Simulation summary

When ordered GaSe0.5S0.5 in #187 (P-6m2-type order, 0% pairs of dissimilar atoms) is calculated with MACE-MPA-0+D3(BJ) (machine-learned potential), the average volume per atom is 23.4 Å³ per atom.

We ran SevenNet-0 (machine-learned potential) on Pb2RuZrO6 in #87 and found that its formation energy is -1.70 eV atom⁻¹.

We ran PET-OMAD-S (machine-learned potential) on Ta3As5 in #47 and found that its formation energy is -0.12 eV atom⁻¹.

When Cu4HfS4 in #121 is calculated with PET-OMAD-S (machine-learned potential), the average volume per atom is 17.6 Å³ per atom.

We ran rev-vdW-DF2 on PbSe in #63 (+1.2% [100] uniaxial strain) and found that its lattice parameter a is 4.333 Å, its unit-cell edge length b is 12.00 Å, its c-axis lattice parameter is 4.439 Å, its crystal density is 8.236 g cm⁻³, its average nearest-neighbor distance ⟨d_NN⟩ is 2.841 Å and its minimum distance from Pb to its nearest neighbors is 2.841 Å. When unstrained PbSe (clausthalite, cubic, Fm-3m) is measured, the density is 8.1 g/cm³ (single crystal).

When ordered Mo0.25W0.75 in #40 is calculated with PBE+SOC (remark: doubtful), the electronic density of states near the Fermi level (within about 0.2 eV) is 0.419 states/eV per atom.

We ran CHGNet 0.3.0 (machine-learned potential) on FeO in Fm-3m (+3% uniaxial strain along [111]) and found that its ΔE vs. the undeformed cell is 1.634 meV/atom and its uniaxial stress (tension positive) is 1.985 GPa.

When SnPbSeTe in Pmn21 (at 1.5 GPa) is calculated with rev-vdW-DF2, the average electron effective mass is 0.20 m0.

We ran PET-OMat-S (machine-learned potential) on NiY2SnS6 in #187 and found that its average volume per atom is 23.5 Å³ per atom.

We ran rigid-ion Morse (force field) on MgZn5O6 in #8 and found that its K_0 is 145 GPa.

When BaSrHf2O6 in P4/mmm (-1% uniaxial strain along [110]) is calculated with HSE06@PBE (remark: doubtful: the cells may differ in a second way, such as a distortion that only some of them made, so their differences needn't come from the stated change), the computed direct gap E_g,dir is 5.559 eV.

We ran DFT (LDA) on NaTiSSe in #25 and found that its electronic density of states near the Fermi level (within about 0.2 eV) is 0.811 states/eV per atom, its mean Fermi velocity ⟨v_F⟩ is 1.533 10⁵ m/s, its spin polarisation in the vicinity of the Fermi level is 46.21 % and its maximum site-projected spin moment is 0.630 μB.

When TiTaC2 in #166 (+2% [0001] uniaxial strain) is calculated with PET-OMat-S (machine-learned potential), the average volume per atom is 10.9 Å³ per atom.

When Ru2Ni in P-3m1 is calculated with DFT-PBEsol, the elastic stiffness c13 is 141.4 GPa, the elastic stiffness c33 is 546.3 GPa, the elastic stiffness c44 is 119.6 GPa, the ħω_p (directional average) is 7.454 eV, the ω_p (basal plane) is 8.044 eV and the free-carrier plasma energy in the c direction is 6.106 eV.

We ran BLYP on MnFePtNi5 in #25 (remark: doubtful: it includes the strain energy of another functional's geometry) and found that its formation energy is -0.09 eV atom⁻¹.

We ran DFT-PBE on PbZnTe2 in #166 and found that its crystal density is 7.475 g cm⁻³, its average nearest-neighbor distance ⟨d_NN⟩ is 3.012 Å, its lattice parameter a is 4.328 Å, its c-axis lattice parameter is 21.68 Å and its mean Pb-site bond distance (CN = 6) is 3.250 Å.

We ran PET-OMat-S (machine-learned potential) on beta′-ZnAg in Pm-3m and found that its average volume per atom is 16.1 Å³ per atom. As measured, ZnAg (Pm-3m) has a volume of 15.72 Å³/atom (diffraction).

We ran HSEsol on a sheet of CrAsS4 (remark: not the ground state) and found that its computed E_g is 1.59 eV.

We ran DFT-PBE on InGa2As3 in #21 and found that its average volume per atom is 25.7 Å³ per atom.

When ordered MgSn0.5Si0.5O3 in #9 is calculated with DFT (r2SCAN) (remark: doubtful: it includes the strain energy of another functional's geometry), the formation energy is -2.61 eV atom⁻¹.

We ran DFT-PBE on Pt2Si3 in #194 (-0.75% (0001) biaxial strain) and found that its electronic density of states near the Fermi level (within about 0.2 eV) is 0.306 states/eV per atom, its ΔE vs. the undeformed cell is 1.707 meV/atom and its mean in-plane normal stress in the tension-positive convention is -2.303 GPa.

When PtAl7 in #47 is calculated with DFT-PBE, the electronic density of states near the Fermi level (within about 0.2 eV) is 0.331 states/eV per atom.

We ran DFT-PBEsol on AlW7 in #10 and found that its average volume per atom is 15.6 Å³ per atom.

We ran DFT-PBE on TaNbN2 in Imm2 and found that its computed direct gap E_g,dir is 0.651 eV.

We ran BLYP on monoclinic ZrO2 in P21/c and found that its computed direct gap E_g,dir is 3.755 eV. When it is measured, the smallest direct gap is 5.3 eV (monoclinic, electron energy loss spectroscopy).

When β-Si3N4 in #176 (+1.5% [0001] uniaxial strain) is calculated with non-SCC DFTB (tight binding), the ΔE vs. the undeformed cell is 3.827 meV/atom and the uniaxial stress (tension positive) is 7.735 GPa.

When fcc Cu is calculated with PET-OMat-S (machine-learned potential), the average volume per atom is 11.8 Å³ per atom. Measurements on it find a volume of 11.81 Å³/atom (diffraction).

We ran DFT-PBE on Ga2NSb in #156 and found that its crystal density is 5.739 g cm⁻³, its average nearest-neighbor distance ⟨d_NN⟩ is 2.176 Å, its lattice parameter a is 3.712 Å, its c-axis lattice parameter is 6.671 Å and its mean Sb-site bond distance (CN = 4) is 2.651 Å.

We ran GFN1-xTB (tight binding) on Mo3NbSe8 in #25 and found that its average volume per atom is 19.2 Å³ per atom.

When CrMoC2 in #166 is calculated with MACE-MPA-0 (machine-learned potential), the average volume per atom is 9.3 Å³ per atom.

We ran PET-MAD-S 1.6 (machine-learned potential) on MoNbAg2Al4 in #25 (-2.4% (100) biaxial strain) and found that its ΔE vs. the undeformed cell is 12.82 meV/atom and its mean in-plane normal stress in the tension-positive convention is -5.526 GPa.

When Ta3CN2 in Amm2 (+0.75% uniaxial strain along [010]) is calculated with rev-vdW-DF2, the electronic density of states near the Fermi level (within about 0.4 eV) is 0.231 states/eV per atom.